Calculated properties

Compound & Symmetry & System & expt. & Theory & Result \\
\hline
ordered Cd$_{0.25}$Hg$_{0.75}$Te & R3m, rhombohedral & - & - & PET-MAD-S 1.6+D3(BJ) (machine-learned potential) & elastic constant C$_{44}$ 6.95 GPa; Poisson's ratio from the Hill-averaged bulk and shear moduli 0.400; speed of sound (longitudinal, polycrystalline) 2.684 km/s; isotropic aggregate V$_S$ 1.097 km/s; Debye temperature from elastic constants 113.3 K \\
Au$_2$TeBr$_6$ & R$\bar{3}$, rhombohedral & - & - & MACE-MPA-0+D3(BJ) (machine-learned potential) & elastic constant C$_{44}$ 6.14 GPa; Poisson's ratio from the Hill-averaged bulk and shear moduli 0.397 \\
CsCl-type ZnY & - & - & C44 47.3 GPa (single crystal, single-crystal measurement), Debye temperature 306.8 K (single crystal, from elastic constants, single-crystal elastic constants) & rev-vdW-DF2 & elastic constant C$_{44}$ 44.46 GPa; Poisson's ratio from the Hill-averaged bulk and shear moduli 0.276; speed of sound (longitudinal, polycrystalline) 4.347 km/s; isotropic aggregate V$_S$ 2.418 km/s; Debye temperature from elastic constants 284.7 K \\
Rb$_5$RhSeO$_2$ & P4/mmm, tetragonal & - & - & SevenNet-l3i5+D3(BJ) (machine-learned potential) & elastic constant C$_{44}$ 5.69 GPa; Poisson's ratio from the Hill-averaged bulk and shear moduli 0.328; speed of sound (longitudinal, polycrystalline) 3.096 km/s; isotropic aggregate V$_S$ 1.568 km/s; Debye temperature from elastic constants 165.0 K \\
Sc$_6$Sn$_2$O & P$\bar{3}$m1, trigonal & - & - & SevenNet-0 (machine-learned potential) & elastic constant C$_{44}$ 9.95 GPa; Poisson's ratio from the Hill-averaged bulk and shear moduli 0.436; speed of sound (longitudinal, polycrystalline) 4.662 km/s; isotropic aggregate V$_S$ 1.569 km/s; Debye temperature from elastic constants 196.0 K \\
TaGe & Fm-3m & - & - & WC & elastic constant C$_{44}$ 27.82 GPa; Poisson's ratio from the Hill-averaged bulk and shear moduli 0.326; speed of sound (longitudinal, polycrystalline) 4.595 km/s; isotropic aggregate V$_S$ 2.335 km/s; Debye temperature from elastic constants 298.9 K \\
Pb$_3$Cd$_2$Se$_5$ & R$\bar{3}$m, rhombohedral & - & - & MACE-MPA-0 (machine-learned potential) & elastic constant C$_{44}$ 22.14 GPa; Poisson's ratio from the Hill-averaged bulk and shear moduli 0.330; speed of sound (longitudinal, polycrystalline) 3.125 km/s; isotropic aggregate V$_S$ 1.575 km/s; Debye temperature from elastic constants 174.6 K \\
HfMgTi2Sb2 & I4mm & on the lattice of HfMgTi2Bi2 & - & SevenNet-0 (machine-learned potential) & elastic constant C$_{44}$ 4.73 GPa; Poisson's ratio from the Hill-averaged bulk and shear moduli 0.386; speed of sound (longitudinal, polycrystalline) 2.912 km/s; isotropic aggregate V$_S$ 1.257 km/s; Debye temperature from elastic constants 148.1 K \\